DFT results

With r2SCAN+rVV10, we obtain for hexagonal NbMoPt<sub>6</sub> (space group P-6m2) (uniaxial strain ε = +2% along [0001]) a calculated band gap of 0.00 eV.
Calculations on ScGaAl2O6 (space group P-3m1) with PBE yield an elastic constant C13 of 121.9 GPa, an elastic constant C33 of 319.9 GPa, an elastic constant C44 of 123.2 GPa, a Poisson's ratio (Hill average) of 0.282, a longitudinal speed of sound in a polycrystal of 8.770 km/s and a transverse speed of sound in a polycrystal of 4.835 km/s.
With PET-OMAD-S (machine-learned potential), we obtain for trigonal Hg<sub>3</sub>S<sub>2</sub>Se (space group P-3m1) (same cell size and shape as Pb<sub>3</sub>S<sub>2</sub>Se) a lowest optical phonon at the zone centre (negative if imaginary) of -154.6 cm⁻¹.
With HSE06, we obtain for ZrGeO4 (space group Cmmm) a calculated smallest direct gap of 2.924 eV.
Calculations on KZnF<sub>3</sub> fluoroperovskite (uniaxial strain ε = -2.4% along [001]) with GW (G₀W₀@PBE) (remark: doubtful: the step to a band edge, which was taken from another method's bands, may not hold here) yield a calculated band gap of 7.04 eV.
With PBEsol, we obtain for WC-type VN (ε = +3% along [1-100], all other strain components zero) a mean distance to the nearest neighbour of 2.054 Å, a shortest distance from V to its first shell of neighbours of 2.054 Å and a longest distance from V to its first shell of neighbours of 2.075 Å.
Calculations on trigonal Ag<sub>2</sub>PbGeO<sub>4</sub> (space group P-3m1) (at p = 4 GPa) with SevenNet-l3i5 (machine-learned potential) yield a volume of 14.9 Å³/atom.
Calculations on AuAgHg2 (space group Fm-3m) with MACE-MPA-0 (machine-learned potential) yield an elastic constant C11 of 53.55 GPa, an elastic constant C12 of 69.16 GPa and an elastic constant C44 of 12.05 GPa.
With PBE, we obtain for NiSi2 (space group Fm-3m) (-1.5% uniaxial strain along [110]) (remark: without LO-TO splitting) a top optical phonon of 326 cm-1.
Calculations on rhombohedral ordered AsSbSe<sub>0.5</sub>Te<sub>2.5</sub> (space group R3m) with SevenNet-0+D3(BJ) (machine-learned potential) yield a shear modulus (Hill average) of 9.62 GPa, a Young's modulus (Hill average) of 27.02 GPa, an elastic constant C11 of 59.79 GPa, an elastic constant C12 of 38.72 GPa, an elastic constant C13 of 39.82 GPa and an elastic constant C33 of 66.19 GPa.
With PBE, we obtain for Co3PdGe4 (space group Pm) a density of states within about 0.2 eV of the Fermi level of 0.522 states/eV per atom.
Calculations on monoclinic Nb<sub>12</sub>Pt<sub>2</sub>AgAl (space group P2/m) with MACE-MPA-0 (machine-learned potential) yield a lowest optical phonon at the zone centre (negative if imaginary) of 63.08 cm⁻¹.
Calculations on trigonal Hf<sub>2</sub>Zr<sub>3</sub>TiN<sub>6</sub> (space group P3m1) (-2.4% isotropic strain within the (0001) plane) with PET-OMAD-S (machine-learned potential) yield a volume of 11.0 Å³/atom.
Calculations on SrRuO3 (space group Pnma) with PBE yield a density of states within about 0.4 eV of the Fermi level of 0.832 states/eV per atom.
With MACE-MPA-0+D3(BJ) (machine-learned potential), we obtain for monoclinic LiAlSbNbO<sub>6</sub> (space group Pm) a lowest optical phonon at the zone centre (negative if imaginary) of -131.7 cm⁻¹.
Calculations on Sc5InN6 (space group P2/m) with MACE-MPA-0 (machine-learned potential) yield a lowest optical phonon at the zone centre (negative if imaginary) of 121.5 cm⁻¹.
Calculations on Hf2SnTe6 (space group P-3m1) with PBE yield a density of states within about 0.2 eV of the Fermi level of 0.297 states/eV per atom.
With PBEsol, we obtain for orthorhombic LaZn<sub>2</sub> (space group Imma) a density of states within about 0.4 eV of the Fermi level of 0.721 states/eV per atom.
With rVV10, we obtain for hexagonal AlBN<sub>2</sub> (space group P-6m2) a volume of 11.7 Å³/atom.
With PBEsol, we obtain for rhombohedral ordered Sc<sub>0.8</sub>In<sub>0.2</sub>N (space group R-3m) (+0.75% isotropic strain within the (0001) plane) a calculated smallest direct gap of 1.385 eV.
With WC, we obtain for Heusler Cu<sub>2</sub>NiSn a calculated band gap of 0.00 eV.
With r2SCAN, we obtain for NaGaSe2 (space group I4/mcm) (on the lattice of NaGaTe2) a lowest optical phonon at the zone centre (negative if imaginary) of -67.16 cm⁻¹.
Calculations on hexagonal ScNbN<sub>2</sub>I<sub>2</sub> (space group P-6m2) with PBE yield a density of states within about 0.2 eV of the Fermi level of 0.608 states/eV per atom.
With RPBE+D3, we obtain for defect chalcopyrite CdAl2Te4 (space group I-4) (+1.5% biaxial strain in the (001) plane) a hole mass (harmonic mean over directions) of 0.306 m_e.
With LDA, we obtain for cristobalite-type BPO4 (space group I-4) an energy of formation of -2.57 eV/atom.
With PET-OMAD-S (machine-learned potential), we obtain for alpha-WSi<sub>2</sub> (uniaxial strain ε = -1.2% along [110]) (remark: without LO-TO splitting) a top optical phonon of 424 cm-1. In the lab, WSi2 (I4/mmm) shows a highest zone-centre phonon of 450 cm⁻¹ (film, Raman scattering).
Calculations on monoclinic Mn<sub>3</sub>Fe<sub>4</sub>Co (space group C2/m) (uniaxial strain ε = -1% along [100]) with PBEsol yield a volume of 10.8 Å³/atom.
With PBE+D3, we obtain for orthorhombic In<sub>2</sub>AlSb<sub>3</sub> (space group Imm2) (remark: doubtful: it includes the strain energy of another functional's geometry) an energy of formation of -0.13 eV/atom.
Calculations on tetragonal LiInO<sub>2</sub> (space group P4/nmm) (+0.75% isotropic strain within the (001) plane) with PBE+D3(BJ) (remark: without LO-TO splitting) yield a top optical phonon of 698 cm-1.
With rigid-ion Morse (force field), we obtain for SnSi3O8 (space group C2) a volume of 14.8 Å³/atom.
With LDA, we obtain for orthorhombic Sn<sub>2</sub>PbSi<sub>5</sub> (space group Cmm2) a density of states within about 0.2 eV of the Fermi level of 0.081 states/eV per atom.
Calculations on B1 TbAs (uniaxial strain ε = +0.5% along [110]) with r2SCAN yield a volume of 25.0 Å³/atom. In experiments on unstrained TbAs (Fm-3m), the volume is 24.69 Å³/atom (diffraction).